Calculated properties

At the rev-vdW-DF2 level, hexagonal AlN (aluminium nitride) in #187 shows a bulk modulus of 104 GPa. Measurements on AlN (wurtzite, P63mc) find a bulk modulus of 209 GPa (ultrasonics).

According to GGA-PBE, Nb2CN in Imm2 (+3% biaxial strain in the (010) plane) has a calculated band gap of 0.00 eV.

According to GGA-PBE, rock-salt yttrium monosulphide in #225 has a density of states within about 0.2 eV of the Fermi level of 0.466 states/eV per atom, a mean Fermi velocity of 8.553 10⁵ m/s, a shear modulus (Hill average) of 42.36 GPa, a Young's modulus (Hill average) of 110.5 GPa, an elastic constant C11 of 226.5 GPa and an elastic constant C12 of 28.37 GPa. In experiments on it, the shear modulus is 48.88 GPa (NaCl type, polycrystal), the Young's modulus is 125.5 GPa (single crystal, isotropic average of ultrasonic single-crystal elastic constants), the C11 is 250 GPa and the C12 is 20 GPa.

At the GGA-PBE level, orthorhombic HfN5Nb2VZr in #44 shows a density of states within about 0.2 eV of the Fermi level of 0.485 states/eV per atom, a spin polarisation near the Fermi level of 1.12 % and a largest spin moment on one atom of 1.162 μB.

At the r²SCAN level, orthorhombic ordered Sn0.5Ge0.5O2 in #65 (uniaxial [010] strain of -1.2%) (remark: without LO-TO splitting) shows a top optical phonon of 824 cm-1.

At the LDA level, rhombohedral Ge2PbSi in #160 (remark: without LO-TO splitting) shows a top optical phonon of 378 cm-1.

At the MACE-MPA-0 (machine-learned potential) level, tetragonal La2MnO6Si in #123 shows a volume of 11.8 Å³/atom.

According to PET-MAD-S 1.6 (machine-learned potential), orthorhombic CuSn4 in #68 ((010) plane strained biaxially by -1.5%) (remark: doubtful) has a volume of 24.4 Å³/atom.

According to PBE0@PBE, monoclinic ordered Mg0.25Hg0.75S0.75Se0.25 in #6 has a calculated band gap of 1.51 eV.

At the r²SCAN level, monoclinic CdSeTe2Zn2 in #8 (remark: without LO-TO splitting) shows a top optical phonon of 204 cm-1.

At the MS2 level, trigonal ordered Ga0.5Al0.5N in #156 (uniaxial [0001] strain of +2%) shows a hole mass (harmonic mean over directions) of 0.563 m_e, an energy relative to the unstrained cell of 4.624 meV/atom and a uniaxial stress, positive in tension of 6.835 GPa.

According to GGA-PBE, w-boron monoarsenide (+2% (0001) biaxial strain, out-of-plane dimension fixed) (remark: without LO-TO splitting) has a top optical phonon of 669 cm-1. Experiment gives unstrained BAs (zinc blende, F-43m) a highest zone-centre phonon of 697.7 cm⁻¹ (single crystal, Raman spectroscopy).